Q: What does r²SCAN give for In2SiF6 in Fm-3m?
A: The average volume per atom is 17 Å3/atom.

Q: What does MS2 give for Pd7Al12 in P3m1?
A: The average volume per atom is 16 Å3/atom.

Q: What does r²SCAN+rVV10 give for Rb2Zn3S4 in Ibam?
A: The average volume per atom is 23 Å3/atom.

Task: estimate the r²SCAN+rVV10 result for BiSb2Te4 in R-3m.
Answer: average volume per atom 33 Å3/atom

Task: estimate the r²SCAN result for Nb2WRe5N12 in P321 (spin polarisation off).
Answer: average volume per atom 11 Å3/atom

Q: What does r²SCAN give for Cu6GaGe in P4/mmm?
A: The average volume per atom is 12 Å3/atom.

Task: estimate the r²SCAN result for Mg5RhPd5Pb in P4/mmm.
Answer: average volume per atom 16 Å3/atom

Q: What does r²SCAN+rVV10 give for Ta2FeIrGeSb in Pmn2_1?
A: The average volume per atom is 17 Å3/atom.

Task: estimate the r²SCAN+rVV10 result for MoN2 in P63/mmc (no spin).
Answer: average volume per atom 10 Å3/atom

Q: What does r²SCAN+rVV10 give for BaMg3GeBiF in P-3m1?
A: The average volume per atom is 25 Å3/atom.

Q: What does HSE06 give for SnO(SO4) in Pnna?
A: The average volume per atom is 16 Å3/atom.

Task: estimate the r²SCAN result for Li2PbCd13Se16 in I-42m.
Answer: average volume per atom 29 Å3/atom

Q: What does r²SCAN give for CsTa16C8P4Se8 in P-6m2?
A: The average volume per atom is 18 Å3/atom.

Task: estimate the r²SCAN result for Hf2SiC in P6_3/mmc.
Answer: average volume per atom 15 Å3/atom

Task: estimate the rev-vdW-DF2 result for CsZr3Te2 in Cmcm.
Answer: average volume per atom 29 Å3/atom

Q: What does r²SCAN+rVV10 give for TlBr2Cl in Pnna?
A: The average volume per atom is 30 Å3/atom.

Q: What does HSE06+D3 give for Bi4Te3Se3 in R3m?
A: The average volume per atom is 30 Å3/atom.

Q: What does r²SCAN+rVV10 give for Na2Li8Cu19 in P-3m1?
A: The average volume per atom is 14 Å3/atom.

Task: estimate the r²SCAN+rVV10 result for CuInAsO3I in P-1.
Answer: average volume per atom 19 Å3/atom

Task: estimate the r²SCAN+U result for CuMnVO4 in P-1.
Answer: average volume per atom 15 Å3/atom
As measured, CuMnVO4 (Cmcm) has a volume of 11.67 Å³/atom (293 K, diffraction).

Task: estimate the r²SCAN+rVV10 result for SrPd3O4 in Pm-3n.
Answer: average volume per atom 12 Å3/atom
Experiment gives it a volume of 12.36 Å³/atom (diffraction).

Task: estimate the r²SCAN+rVV10 result for AgScHf2S6 in P-31m.
Answer: average volume per atom 21 Å3/atom

Task: estimate the r²SCAN result for ZrGe2O6 in P-31m.
Answer: average volume per atom 10 Å3/atom

Task: estimate the r²SCAN result for RbSi6C6H12I in P2_1/m.
Answer: average volume per atom 14 Å3/atom